DFT (PBEsol) gives KZn2Al2 (I4/mmm) a mean atomic volume of 21.3 Å3/atom.
HSE06 hybrid DFT gives Cd₄SSeTe₂ (Pm, #6) (under 1 GPa) a calculated electronic band gap of 1.06 eV.
DFT (PBE) gives Cu2PbGeSe4 (I-4) (-1.5% biaxial strain in the (001) plane) a mean atomic volume of 25.9 Å3/atom.
GFN1-xTB (tight binding) gives Ti$_{5}$NbN$_{6}$ (P$\bar{3}$m1) (uniaxial [1$\bar{1}$00] strain of +2.25%) an energy difference ΔE with respect to the unstrained lattice of 4.466 meV atom⁻¹ and a longitudinal stress in uniaxial tension (+) or compression (−) of 6.575 GPa.
MACE-MPA-0 (machine-learned potential) gives LaY$_{2}$N$_{3}$ (P$\bar{3}$m1) a mean atomic volume of 16.0 Å3/atom.
PBE+D3(BJ) gives ordered AlSe$_{0.75}$S$_{0.25}$ (P3m1) a hole conductivity effective mass (directional harmonic mean) of 0.451 m_0.
DFT (PBEsol) predicts that Ba2SnTiO6 (P4/mmm) (+0.5% biaxial strain in the (110) plane) has a mean atomic volume of 13.4 Å3/atom.
PET-OMAD-S (machine-learned potential) gives HfZr$_{2}$C$_{2}$N (P3m1) a bulk modulus B of 230 GPa.
WC predicts that ordered Ge$_{0.375}$Si$_{0.625}$ (Amm2) (remark: without LO-TO splitting) has an ω$_{max}$(Γ) of 484 1/cm.
DFT (PBE) gives Al2S3 (R-3c) a lowest optical phonon frequency at Γ (imaginary shown as negative) of 164.2 1/cm.
DFT (PBE) predicts that Ge$_{3}$Sn$_{2}$Se$_{2}$Te$_{3}$ (I4mm) (under 2 GPa) has a cell length a of 4.234 Å, a c lattice constant of 30.40 Å, a D$_{calc}$ of 6.072 g cm⁻³ and a nearest-neighbor distance averaged over all atoms of 2.807 Å.
DFT (PBEsol) gives SiO2 (P6322) (+2.4% biaxial strain in the (0001) plane, other dimensions held) (remark: doubtful) a hole conductivity effective mass (directional harmonic mean) of 1.656 m_0.
DFT-LDA gives TiPtS$_{4}$ (P2/m) a formation energy per atom of -1.01 eV per atom.
Measurements on MoIr (Pmma) find a = 4.429, b = 2.752, c = 4.804 Å (diffraction, on the paper's own axes). r2SCAN meta-GGA predicts that AuCd-type MoIr (uniaxial [010] strain of +2%) has a cell length a of 4.416 Å, a cell length b of 2.817 Å, a c lattice constant of 4.810 Å, a D$_{calc}$ of 16.00 g cm⁻³, a nearest-neighbor distance averaged over all atoms of 2.720 Å and a minimum first-shell distance around Mo of 2.720 Å.
DFT-LDA gives erniggliite (Tl$_{2}$As$_{2}$SnS$_{6}$) (-1.2% equibiaxial strain in (0001)) a m$_{e}$* of 0.40 m_0.
DFT (PBEsol) gives Co6ZrSiGe5 (P6mm) (at 2.5 GPa) a mean atomic volume of 12.5 Å3/atom.